Computed values

* W3Ni (Pm-3m): EAM (force field) (remark: without LO-TO splitting) highest zone-center phonon 183 cm-1
* zinc-blende GaAs (F-43m), +1.2% uniaxial strain along [110]: PET-OMAD-S (machine-learned potential) (remark: without LO-TO splitting) highest zone-center phonon 255 cm-1 [lab value: unstrained GaAs (F-43m): highest zone-centre phonon 268.2 cm⁻¹ (far-infrared ellipsometry)]